According to r2SCAN, Co$_{5}$Pt$_{4}$ (I4/mmm) has a calculated band gap E$_{g}$ of 0.0 eV.
At the r²SCANh level, Tl$_{2}$NiTiO$_{6}$ (P2$_{1}$/c) shows a V/N of 11 A^3/atom.
According to HSE06, HfZrO$_{3}$S (P2$_{1}$/c) has a calculated band gap E$_{g}$ of 2.9 eV.
According to r²SCAN+rVV10, Ti5Sn3O (P63/mcm) has a V/N of 16 A^3/atom.
According to r2SCAN, CaFeH$_{3}$ (Pm-3m) has a D$_{calc}$ of 3.85 g/cm3, an energy above the convex hull of competing phases of 192 meV/atom, a cohesive energy of 3.10 eV per atom and an electronic density of states at the Fermi level N(E$_{F}$) of 0.13 per eV per atom.
According to r2SCAN, Zn$_{8}$(NH$_{2}$)$_{8}$ClF$_{7}$ (P1) has an ε(0) of 5.
At the HSE06+D3 level, TlInSe$_{2}$ (R3m) shows a formation energy per atom of -0.6 eV per atom.
At the r²SCAN+U level, AlMoO$_{4}$ (Cmmm) shows a K$_{0}$ of 246 GPa.
According to r2SCAN, HfTiO4 (Pca21) has a formation energy per atom of -3.5 eV per atom. Experiment gives HfTiO4 (orthorhombic alpha-PbO2 type, disordered, Pbcn) a formation enthalpy of -2034 kJ/mol (powder, 298 K, oxide-melt solution calorimetry with tabulated oxide enthalpies).
At the phonons at Γ and the response to a field (r²SCAN) level, YBiTe$_{3}$ (Fddd) (temperature: 600, bands: hse06, carriers: holes, doping: 19) shows an ε$_{static}$ as supplied to AMSET of 26.7 and an effective PO phonon energy ħω_PO of 17 meV.
At the AMSET without the carriers' screening of phonons (r²SCAN's bands fitted to HSE06's, with spin-orbit coupling) level, InGaTe2 (Cm) shows a S (AMSET, n$_{e}$ = 10¹⁹ cm⁻³, T = 600 K) of -346 μV K⁻¹, a polar optical phonon scattering rate of electrons in the pure crystal at 600 K of 60.8 per ps, a relative contribution of polar optical phonons to electron scattering in the pure crystal at 600 K of 79 % and an electrical conductivity at an electron concentration of 10¹⁹ cm⁻³ and 600 K (AMSET) of 104 S/cm.
According to anisotropic Eliashberg theory in PBEsol, Rb3Ag (P21/m) has a T$_{c}$ (aniso. Eliashberg) of 0.0 K.
According to strained cells' stresses (r²SCAN), Hf$_{4}$Zr$_{6}$Co$_{9}$AuSn$_{2}$Bi$_{8}$ (P-4) (temperature: 900, bands: hse06, carriers: electrons, doping: 19) has a longitudinal elastic constant supplied to AMSET of 222 GPa.
At the r2SCAN level, PtSnO4 (Cmmm) shows a D$_{calc}$ of 9.09 g/cm3 and a cohesive energy of 4.60 eV per atom.
At the r²SCAN+U level, Pt$_{2}$TiO$_{6}$ (P4$_{2}$/mnm) (temperature: 300) shows a κ$_{ph}$ ∥ c (300 K, BTE, r2SCAN with Hubbard U) of 36.55 W m⁻¹ K⁻¹.
At the HSE06+D3 level, GePH (R3m) shows a magnetic moment per atom of 0.0 μB per atom.